Task: estimate the DFT-r2SCAN result for CsCNS (100) in Pnma (8.2-Å-thick slab).
Answer: electron affinity 0.91 eV

Q: What does DFT-PBEsol give for β-Sn3N4 (0001) (5.2-Å-thick slab) (remark: doubtful: the cell's symmetry or starting geometry may have kept it from a lower structure)?
A: The electron affinity is 5.63 eV.

Q: What does DFT-PBEsol give for a sheet of SnGeSe2 in P21/m (1 layer)?
A: The electron affinity is 4.06 eV.

Task: estimate the DFT (LDA) result for the (11-20) surface plane of copper gallium sulfide (CuGaS2) in P3m1 (5.6-Å-thick slab).
Answer: electron affinity 4.68 eV

Task: estimate the PBE+D4 result for the (10-10) surface of wurtzite GaN in P63mc (11.0 Å film).
Answer: electron affinity 4.01 eV
In the lab, it shows an electron affinity of 4.06 eV ((10-10) face, scanning tunnelling spectroscopy in vacuum).

Q: What does DFT (LDA) give for a two-dimensional (2D) nanosheet of tungsten sulfide (WS2) in P63/mmc (2-layer)?
A: The electron affinity is 4.28 eV.
Experimentally, WS2 (R3m) has an electron affinity of 3.62 eV (film, 1 layer, inverse photoemission with UPS).

Q: What does DFT-r2SCAN give for the (100) surface plane of sodium copper selenide (NaCuSe) in P4/nmm (10.1-Å-thick slab)?
A: The electron affinity is 3.04 eV.

Task: estimate the DFT-HSE06 result for a two-dimensional (2D) nanosheet of ordered In0.5Ga0.5Se in R3m (3-layer) (remark: doubtful).
Answer: electron affinity 4.51 eV

Q: What does HSE03 give for a two-dimensional (2D) nanosheet of As2Se3 in C2/m (4-layer)?
A: The electron affinity is 4.44 eV.

Task: estimate the DFT-HSE06 result for the (010) surface plane of scandium indium aluminum nitride (ScIn2AlN4) in Cm (8.5-Å-thick slab).
Answer: electron affinity 3.28 eV

Q: What does HSE06@PBE give for the (010) surface plane of magnesium zinc oxide (MgZn2O3) in Imm2 (4.8-Å-thick slab)?
A: The electron affinity is 3.76 eV.

Task: estimate the DFT (LDA) result for the (111) surface plane of lithium oxide (Li2O) in Fm-3m (7.9-Å-thick slab).
Answer: electron affinity 1.03 eV

Q: What does PBE+D3 give for a film with its surfaces parallel to the (010) planes of Si2N2O (around 8 angstroms thick, outermost nitrogen swapped out for phosphorus)?
A: The electron affinity is 4.05 eV.

Task: estimate the DFT-r2SCAN result for Cd4S2SeTe (010) in Cm (4.3-Å-thick slab).
Answer: electron affinity 3.48 eV

Q: What does DFT-PBEsol give for the (010) surface of Ga2Al3P5 in Cm (7.7 Å film)?
A: The electron affinity is 4.39 eV.

Task: estimate the revPBE result for the (11-20) surface of HgZnTe2 in R3m (6.8 Å film).
Answer: electron affinity 3.78 eV

Q: What does DFT-PBE give for Cs3OCl (010) in Pnma (4.5-Å-thick slab)?
A: The electron affinity is 1.07 eV.

Q: What does SCAN give for a two-dimensional (2D) nanosheet of molybdenum selenide (MoSe2)?
A: The electron affinity is 4.02 eV.

Task: estimate the DFT-PBE result for the (010) surface of fergusonite YNbO4 in C2/c (10.9 Å film).
Answer: electron affinity 3.59 eV

Q: What does DFT (LDA) give for cubic InN (110) (5.4-Å-thick slab)?
A: The electron affinity is 4.96 eV.
Experiment gives InN (P63mc) an electron affinity of 5.8 eV (approximate value).

Q: What does DFT-PBEsol give for a (001) film of LiI (about 15 Å thick, with Na for the outermost Li)?
A: The electron affinity is 1.54 eV.

Q: What does revPBE+D3(BJ) give for a sheet of SnZnSe2 in R3m (2 layers) (remark: doubtful)?
A: The electron affinity is 3.85 eV.

Task: estimate the DFT-r2SCAN result for a film with its surfaces parallel to the (001) planes of osmium selenide (OsSe2) (≈9-Å-thick layer).
Answer: electron affinity 4.53 eV

Q: What does DFT-r2SCAN give for ordered Ga0.2Al0.8As (100) in Imm2 (8.1-Å-thick slab)?
A: The electron affinity is 4.06 eV.